DFT results

With DFT-HSE06, we obtain for Zn8SSe7 [P1, No. 1] a computed widest gap in the density of states around EF of 2.454 eV and a computed highest occupied to lowest unoccupied eigenvalue gap of 2.454 eV.
Calculations on Mg4AlSn (101) [P4/mmm, No. 123] (slab thickness = 11.6 Å) with DFT-PBEsol (remark: doubtful) yield an electronic density of states near the Fermi level (within about 0.2 eV) of 0.462 states/eV per atom.
With DFT-HSE06, we obtain for Hg substituting for Cd in wurtzite CdTe [P63mc] (1 in 18) a computed widest gap in the density of states around EF of 1.435 eV and a computed highest occupied to lowest unoccupied eigenvalue gap of 1.435 eV. In experiments on CdTe (P63mc), the band gap is 1.47 eV (film, UV-Vis absorption).
Calculations on Mn substituting for Cu in CsCu4S3 [P4/mmm] (1 in 16) with DFT (LDA) (remark: doubtful: it includes the strain energy of another functional's geometry) yield an energy of substitution of -0.37 eV.
Calculations on Fe2Ni5 (001) [C2/c, No. 15] (slab thickness = 12.7 Å) with DFT-PBEsol yield a computed bandgap energy of 0.00 eV.
With EV93, we obtain for the (100) surface of CaHf2Ir2 [I4/mmm] (4.4 Å film) (remark: doubtful) an electronic density of states near the Fermi level (within about 0.2 eV) of 0.952 states/eV per atom.
Calculations on a neutral Na-site vacancy (site 2 of 2) in disodium peroxide (NaO) [P63/mmc, No. 194] (simulation box of 32 atoms) with DFT-r2SCAN yield a net magnetic moment of the simulation cell (spin only) of 1 μB and a largest single-site spin moment (m_max) of 0.132 μB.
With DFT-PBEsol, we obtain for GdSeO3Cl (010) [Pnma, No. 62] (slab thickness = 7.0 Å) an E_vac − E_VBM of 7.21 eV.
With HISS, we obtain for neutral Cu on the Mn site in CuMnSeTe [Cm, No. 8] (simulation box of 32 atoms) a net magnetic moment of the simulation cell (spin only) of 2.957 μB and a largest single-site spin moment (m_max) of 4.428 μB.
With DFT-HSE06, we obtain for CeSn (10-10) [P63/mmc, No. 194] (slab thickness = 7.5 Å) an E_vac − E_VBM of 4.09 eV.
With DFT-r2SCAN, we obtain for vanadium on the Ga site in wurtzite gallium mononitride [P63mc, No. 186] (1-in-24 replacement) a net magnetic moment of the simulation cell (spin only) of 2 μB.
With HISS+SOC, we obtain for a 2D form of ZrNbSe4 [P2/m, No. 10] (1L) an electronic density of states near the Fermi level (within about 0.2 eV) of 0.355 states/eV per atom.
Calculations on Ru on the Ir site (9-fold site) in Ir5Sn7 [I4mm, No. 107] (1-in-15 replacement) with DFT (LDA) (remark: doubtful: it includes the strain energy of another functional's geometry) yield an energy of substitution of 0.29 eV.
With MACE-MPA-0 (machine-learned potential), we obtain for Cd on the Ca site (18-fold site) in Ca3Pt4Zn7 [P-1, No. 2] (1-in-6 replacement) an energy of substitution of 1.64 eV.
Calculations on Ti2N2O (010) [Cmc21, No. 36] (slab thickness = 12.0 Å) with DFT-r2SCAN yield an electron affinity of 2.48 eV.
Calculations on TaPdZn2 (110) [P4/mmm, No. 123] (slab thickness = 4.1 Å) with MS-PBEl (remark: doubtful: the k-mesh, or the interpolation on it, may be too coarse) yield a work function Φ of 4.23 eV.